Calculated properties

Crystal & Symmetry & System & Functional & V/N [A^3/atom] & experiment \\
\hline
MgSnN₂ & P3m1, no. 156 & (0001)-plane biaxial strain: -3% & r2SCAN+D3(BJ) & 13 & - \\
ReTe2 & Pa-3 & - & CHGNet 0.3.0 (machine-learned potential) & 24 & - \\
B2 TiZn & Pm-3m & -1.6% biaxial strain in the (001) plane & WC & 15 & - \\
AgInTe2 & R3m & - & vdW-DF-cx & 34 & AgInTe2 (I-42d): volume 33.02 Å³/atom (diffraction) \\